Simulation summary

We ran r²SCAN on the (001) face of PdFeSb$_4$ (P2$_1$/c) (12.8 Å film) and found that its density of states within about 0.2 eV of the Fermi level is 0.470 states/eV per atom. When WFe4Zn (F-43m) is calculated with BLYP, the density of states within about 0.4 eV of the Fermi level is 0.939 states/eV per atom, the spin polarisation near the Fermi level is -9.90 % and the largest spin moment on one atom is 1.687 μB. When a platinum atom occupying a copper lattice site in AlCuMo$_3$Nb$_3$ (R3) (1 in 4) is calculated with vdW-DF3-opt1, the density of states within about 0.4 eV of the Fermi level is 1.046 states/eV per atom. When a calcium atom occupying a magnesium lattice site (13-fold site) in anticotunnite magnesium silicide (1 in 32) is calculated with HSE, the density of states within about 0.4 eV of the Fermi level is 0.130 states/eV per atom. We ran r²SCAN on a neutral vacant copper site in AlCuPt$_2$ (Pmmm) (32-atom cell) and found that its density of states within about 0.4 eV of the Fermi level is 0.261 states/eV per atom. When the (001) face of scheelite gadolinium niobate (8.3 Å film) is calculated with GGA-PBEsol, the magnetic moment is 1.17 μB per atom. When a neutral vacant hydrogen site in KHClI (Pm) (32-atom cell) is calculated with r²SCAN, the calculated widest gap near the Fermi level is 3.366 eV and the calculated gap between filled and empty levels is 1.132 eV. When the (001) surface of Ba2In2O5 (C2/m) (11.9 Å film) is calculated with r2SCAN+D3(BJ)-ATM, the calculated band gap is 1.69 eV. Measurements on Ba2In2O5 (Ima2) find an optical gap of 2.94 eV (at an unstated temperature, by diffuse reflectance spectroscopy, on a polycrystal). We ran HSE on a neutral Ga interstitial in AuCu2GaTe4 (I-42m) (32-atom cell) and found that its density of states within about 0.4 eV of the Fermi level is 0.378 states/eV per atom. We ran optB88-vdW on the (010) face of PdNbSi (Pnma) (5.6 Å film) (remark: doubtful: it includes the strain energy of another functional's geometry) and found that its surface energy is 2.40 J/m². When neutral antisite vanadium on the lanthanum sublattice in VLa$_2$MgO$_6$ (R-3) (30-atom cell) is calculated with HSE (remark: doubtful), the calculated widest gap near the Fermi level is 2.416 eV. When a neutral Te vacancy (site 1 of 8) in MgCd5Hg2Te8 (Pm) (32-atom cell) is calculated with r2SCAN+SOC, the density of states within about 0.4 eV of the Fermi level is 0.156 states/eV per atom. When Al$_4$NP$_3$ (R3m) is calculated with r²SCAN, the bulk modulus is 102 GPa. We ran r²SCAN on a neutral native indium interstitial in In$_5$PtZr (P4/mmm) (28-atom cell, from the pure elements) and found that its formation energy is 2.42 eV. When a neutral vacant hafnium site (site 3 of 3) in Hf$_5$ScN$_6$ (C2/m) (36-atom cell) is calculated with r2SCAN+SOC, the density of states within about 0.4 eV of the Fermi level is 0.212 states/eV per atom. We ran mTASK on Hg$_2$Cd$_3$ZnS$_4$Se$_2$ (P1) and found that its hole mass (harmonic mean over directions) is 0.360 m_e. When PbGeTeO$_6$ (P312) is calculated with HISS+SOC, the electron effective mass is 0.42 electron masses. When a neutral Ti-on-Mg antisite (site 2 of 2) in Mg7TiH16 (Fm-3m) (24-atom cell) is calculated with mBEEF, the density of states within about 0.4 eV of the Fermi level is 0.088 states/eV per atom, the net spin moment of the cell is 2.997 μB and the largest spin moment on one atom is 1.110 μB. We ran GGA-PBEsol on a cobalt atom occupying a palladium lattice site in InPd$_4$Sr (F-43m) (1 in 16) and found that its substitution energy is 1.15 eV. We ran r²SCAN on Ga$_3$InAs$_2$Sb$_2$ (Cm) and found that its elastic Debye temperature is 271.1 K. We ran GGA-PBEsol on an iron atom occupying an aluminum lattice site (site 2 of 2) in D022 niobium trialuminide (I4/mmm) (1 in 27) and found that its substitution energy is 1.31 eV. We ran OFR2 on TaNbC2 (P4/nmm) (remark: doubtful: it includes the strain energy of another functional's geometry) and found that its formation energy is -0.71 eV per atom. We ran rev-vdW-DF2 on PbBaO$_2$ (Pmc2$_1$) and found that its volume is 19.9 Å³ per atom. We ran PET-OMAD-S (machine-learned potential) on Mg2YIn3 (Cmmm) and found that its lowest optical phonon at the zone centre (negative if imaginary) is 79.14 cm⁻¹.